Simulation summary

DFT-r2SCAN predicts that InAl₂PAs₂ in I4̄m2, #119 (+0.75% biaxial strain parallel to (001)) has a harmonic average of the effective mass of holes over crystal directions of 0.249 m₀.
DFT (LDA) predicts that 2H-aluminum nitride (+2% (0001) biaxial strain, out-of-plane dimension fixed) has a harmonic average of the effective mass of holes over crystal directions of 0.654 m₀, a strain energy E_s of 12.76 meV atom⁻¹ and an average in-plane stress (tensile positive) of 9.661 GPa.
DFT-PBEsol gives MgBeSe₂ in P3m1, #156 a harmonic average of the effective mass of holes over crystal directions of 0.529 m₀, a Hill shear modulus of 23.09 GPa, a Young's modulus (Voigt–Reuss–Hill average) of 61.19 GPa, an elastic stiffness constant C11 of 88.41 GPa and an elastic stiffness constant C12 of 39.37 GPa.
DFT-PBEsol predicts that Ga₂AlAs₃ in I4̄m2, #119 (uniaxial ε_[100] = +2.25%, ε_⊥ = 0) has a harmonic average of the effective mass of holes over crystal directions of 0.109 m₀, a strain energy E_s of 4.585 meV atom⁻¹ and a uniaxial stress (+ tensile, − compressive) of 2.836 GPa.
DFT-PBEsol gives zinc-blende GaP in F-43m (+0.8% biaxial strain in the (001) plane) a harmonic average of the effective mass of holes over crystal directions of 0.200 m₀, a Hill shear modulus of 52.66 GPa, a Young's modulus (Voigt–Reuss–Hill average) of 130.1 GPa, a strain energy E_s of 0.993 meV atom⁻¹ and an average in-plane stress (tensile positive) of 1.035 GPa. Experiment gives unstrained GaP (F-43m) a hole mass of 0.67 m_e (300 K), a shear modulus of 55.3 GPa (isotropic average of measured elastic constants) and a Young's modulus of 140 GPa.
DFT-r2SCAN gives 3R-CuRhO₂ (remark: doubtful) a harmonic average of the effective mass of holes over crystal directions of 2.112 m₀.
GLLB-SC gives BeCdSSe in P3m1, #156 (-0.75% biaxial strain parallel to (0001)) a harmonic average of the effective mass of holes over crystal directions of 0.459 m₀.
PBE+D3 gives antifluorite Li2Se in Fm-3m (at 1.5 GPa) a harmonic average of the effective mass of holes over crystal directions of 0.555 m₀.
vdW-DF-cx gives MgIn2GeN4 in I-4 a harmonic average of the effective mass of holes over crystal directions of 0.304 m₀.
DFT-r2SCAN predicts that rock-salt cesium fluoride has a harmonic average of the effective mass of holes over crystal directions of 1.966 m₀.
GLLB-SC predicts that BeZnS2 in P-4m2 has a harmonic average of the effective mass of holes over crystal directions of 0.476 m₀.
DFT-PBE gives ordered Cd₀.₅Zn₀.₅Te in R3m, #160 a harmonic average of the effective mass of holes over crystal directions of 0.153 m₀.
DFT-r2SCAN gives AlB₂N₂P in I4̄m2, #119 a harmonic average of the effective mass of holes over crystal directions of 0.378 m₀.
DFT-PBEsol predicts that cadmium metaphosphate (CdP₂O₆) in P3̄1m, #162 (in the CdAs₂O₆ lattice) (remark: doubtful) has a harmonic average of the effective mass of holes over crystal directions of 2.082 m₀.
DFT-PBE predicts that BPSe₄ in I4̄, #82 has a harmonic average of the effective mass of holes over crystal directions of 0.427 m₀.
DFT (LDA) predicts that antifluorite rubidium selenide in Fm3̄m, #225 (-2.25% (001) biaxial strain, out-of-plane dimension fixed) (remark: doubtful) has a harmonic average of the effective mass of holes over crystal directions of 2.085 m₀.